Simulation summary

crystal & space group & system & experiment & functional & remark & result \\
\hline
PtSi & P63/mmc & - & - & DFT-PBE & - & density of electronic states g(E) within roughly 0.2 eV on either side of the Fermi level 0.346 states/eV per atom; average Fermi velocity 9.009 10⁵ m/s \\
tetragonal TiVFe$_2$ & P4/mmm & +3.6% strain along [001], no Poisson relaxation & - & DFT (LDA) & - & density of electronic states g(E) within roughly 0.2 eV on either side of the Fermi level 1.060 states/eV per atom; average Fermi velocity 2.200 10⁵ m/s; degree of spin polarisation around E$_F$ 39.47 %; largest atomic spin magnetic moment 0.404 Bohr magnetons \\
tetragonal Si$_4$C$_3$Ge & P$\bar{4}$m2 & - & - & DFT-PBEsol & - & density of electronic states g(E) within roughly 0.2 eV on either side of the Fermi level 0.179 states/eV per atom \\
L12 Fe$_3$Pt & Pm$\bar{3}$m & - & ordered moment = 2.7 μB (for Fe) & DFT-PBE & - & density of electronic states g(E) within roughly 0.2 eV on either side of the Fermi level 1.076 states/eV per atom; degree of spin polarisation around E$_F$ -63.69 %; largest atomic spin magnetic moment 2.693 Bohr magnetons \\
RuPdTiSi6 & P3m1 & - & - & DFT-r2SCAN & - & density of electronic states g(E) within roughly 0.2 eV on either side of the Fermi level 0.433 states/eV per atom \\
hexagonal AuCoIn & P6$_3$/mmc & - & - & DFT (LDA) & - & density of electronic states g(E) within roughly 0.2 eV on either side of the Fermi level 0.896 states/eV per atom; degree of spin polarisation around E$_F$ -26.74 %; largest atomic spin magnetic moment 0.370 Bohr magnetons \\
trigonal Cu$_5$Zn & P$\bar{3}$m1 & biaxially strained by +1.2% in the (11$\bar{2}$0) plane & - & DFT-PBE & - & density of electronic states g(E) within roughly 0.2 eV on either side of the Fermi level 0.286 states/eV per atom \\
rhombohedral Sn$_3$Si & R3m & - & - & DFT-PBE & - & density of electronic states g(E) within roughly 0.2 eV on either side of the Fermi level 0.086 states/eV per atom \\
rhombohedral LaNi$_2$Si & R$\bar{3}$m & applied [0001]–[11$\bar{2}$0] shear of +1.12% & - & DFT-PBEsol & - & density of electronic states g(E) within roughly 0.2 eV on either side of the Fermi level 0.713 states/eV per atom; average Fermi velocity 4.205 10⁵ m/s; energy difference ΔE with respect to the unstrained lattice 0.080 meV atom⁻¹; shearing stress (τ) 0.144 GPa \\
rhombohedral CaB$_3$C$_3$ & R3m & - & - & DFT-r2SCAN & - & density of electronic states g(E) within roughly 0.2 eV on either side of the Fermi level 0.337 states/eV per atom \\
SrZn2Ga2 & P4/nmm & - & - & DFT-PBE & - & density of electronic states g(E) within roughly 0.2 eV on either side of the Fermi level 0.356 states/eV per atom \\
L10 MnPd & P4/mmm & - & - & DFT-r2SCAN & not the ground state; doubtful & density of electronic states g(E) within roughly 0.2 eV on either side of the Fermi level 0.274 states/eV per atom \\